Calculated properties

compound, space group, system, experiment, functional, remark, result
C4H6I2N2Zn, Cmcm, at 2 GPa, "C4H6I2N2Zn (Cmcm) at ambient pressure: volume = 17.37 Å³/atom (220 K, diffraction)", HSE06+D3, -, volume 15 Å3/atom
TaW2Cu, Fm-3m, -, -, r²SCAN, -, volume 16 Å3/atom
ordered Sn2.5Si0.5C2, R3m, pressure: 4 GPa, -, r²SCAN+rVV10, "doubtful: the k-mesh, or the interpolation on it, may be too coarse", electronic DOS in a window of about ±0.2 eV centered on the Fermi energy 0.344 states/eV per atom
C8H4As2, P21/c, pressure: 4.5 GPa, -, rVV10, doubtful, electronic DOS in a window of about ±0.4 eV centered on the Fermi energy 0.053 states/eV per atom
Pb2ZnS2Se, Cmc21, -1.5% biaxial strain in the (001) plane, -, r²SCAN, -, a 11.85 Å; lattice parameter b 9.090 Å; c-axis length 6.336 Å; crystal density 6.065 g/cc; mean nearest-neighbor separation 2.460 Å; minimum first-shell coordination distance d_min of Pb 2.658 Å
BaCaAu2As2, P-3m1, -, -, PBEsol, -, volume 24 Å3/atom
Nb5WCo4, P4/mmm, in the Nb5WMo4 lattice, -, PET-OMat-S (machine-learned potential), -, elastic stiffness coefficient c44 46.97 GPa; isotropic Poisson ratio (VRH) 0.373; polycrystalline longitudinal sound velocity 5.073 km/s; transverse elastic wave velocity in the polycrystal 2.284 km/s; Debye temperature from elastic wave velocities 298.5 K
Gd2S2Te, P-3m1, -, -, PBEsol, -, crystal density 6.435 g/cc; mean nearest-neighbor separation 2.805 Å; a 4.479 Å; c-axis length 7.520 Å; average Gd-site bond length (4 nearest neighbors) 2.708 Å